First-principles data

Measurements on unstrained GaAs (F-43m) find a highest zone-centre phonon of 268.2 cm⁻¹ (far-infrared ellipsometry). Calculations on zinc-blende GaAs (F-43m) (-1% biaxial strain in the (110) plane) with MACE-MPA-0 (machine-learned potential) (remark: without LO-TO splitting) yield a maximum zone-center phonon frequency (no LO-TO splitting) of 253 cm⁻¹.
Experiment gives AlSb (sphalerite, F-43m) a band gap of 1.6 eV (298 K). With HSE06@PBE, we obtain for wurtzite aluminum antimonide a theoretical band gap of 1.60 eV.